Computed values

[DFT-PBEsol] FeSi-type ruthenium monosilicide, at a pressure of 4.5 GPa: calculated Eg = 0.23 eV [measured: RuSi (P213) at ambient pressure: band gap = 0.26 eV (electrical transport)]
[mBJ] Na2In2GeS6 (space group No. 9), under uniaxial strain of +1.5% in the [100] direction: calculated Eg = 3.44 eV [measured: unstrained Na2In2GeS6 (Cc): band gap = 3.17 eV (powder, 298 K, UV-vis diffuse reflectance)]